Calculated properties

The (11-20) surface of CaHfO2F2 (R3m) (3.7 Å film) was studied in GGA-PBE, where its calculated energy gap equals 4.73 eV.
Within GGA-PBEsol, the (110) surface of GaAs (gallium(III) arsenide) (18.3 Å slab) is found to have a calculated energy gap of 0.58 eV. When bulk GaAs (sphalerite, F-43m) is measured, the band gap is 1.42 eV (298 K).
The (11-20) surface of Al5PAs4 (R3m) (8.0 Å film) was studied in GGA-PBE, where its calculated energy gap equals 1.20 eV.
zinc-blende SiGe(110) (9.9 Å thick hydrogen-passivated film) was studied in r²SCAN, where its calculated energy gap equals 1.34 eV. When Si0.5Ge0.5 (alloy, amorphous) is measured, the optical gap is 1.43 eV (film, hydrogenated a-Si,Ge:H, about 50 at.% Ge, magnetron sputtered, Tauc plot).
Within HSE06, a sheet of ScSbTe3 is found to have a calculated energy gap of 1.47 eV.
Within PW91, the (110) surface of B2 NiAl (Pm-3m) (12.1 Å film) is found to have a calculated energy gap of 0.00 eV. When bulk NiAl (CsCl structure, Pm-3m) is measured, the band gap is 0 eV (metallic, no gap).
tetragonal Ga2AsN (P-4m2, no. 115) was studied in WC, where its calculated energy gap equals 0.00 eV.
monoclinic Al5GaTi6(001) (C2/m, no. 12) (5.9 Å slab) was studied in r2SCAN+SOC, where its calculated energy gap equals 0.00 eV.
Within r2SCAN+D3(BJ), CdI2-type hafnium disulphide is found to have a calculated energy gap of 1.36 eV. When it is measured, the band gap is 1.96 eV (n-type).
Within r²SCAN, orthorhombic PtPdSr (Imma, no. 74) is found to have a calculated energy gap of 0.00 eV.
orthorhombic Zr3TiHfN5 (Imm2, no. 44) was studied in GGA-PBEsol, where its calculated energy gap equals 0.00 eV.
Within HSEsol, orthorhombic AlGaCu2O4(001) (Pnnm, no. 58) (4.4 Å slab) is found to have a calculated energy gap of 2.26 eV. In the lab, bulk CuAl0.5Ga0.5O2 (alloy, R-3m) shows a band gap of 2.84 eV (optical absorption).
Within LDA, dolomite CaMgC2O6 (R-3) is found to have a calculated energy gap of 5.12 eV.
tetragonal PbZrO3 (PZO) (P4mm, no. 99) was studied in GGA-PBEsol, where its calculated energy gap equals 2.14 eV.
Within HSE06@PBE, ferroelectric orthorhombic hafnia(100) (7.8 Å slab) is found to have a calculated energy gap of 5.92 eV. In experiments on bulk HfO2 (amorphous), the band gap is 5.7 eV (electron energy loss spectroscopy).
Within r2SCAN0, SnGe2C3 (P3m1) is found to have a calculated energy gap of 2.90 eV.